Computed values

| Formula | Symmetry | measured | Method | Formation enthalpy [eV per atom] |
|---|---|---|---|---|
| monoclinic RbICl | #8 | - | DFT (PBEsol) | -1.34 |
| orthorhombic MoNbAs2 | #44 | - | DFT (PBEsol) | -0.51 |
| BaAl2O4 | Ama2 | BaAl2O4 (P63): formation enthalpy = -2324 kJ/mol (298 K, Kubaschewski's thermochemical tables) | MACE-MPA-0 (machine-learned potential) | -3.20 |
| tetragonal Al5RhLa | #123 | - | DFT-LDA | -0.58 |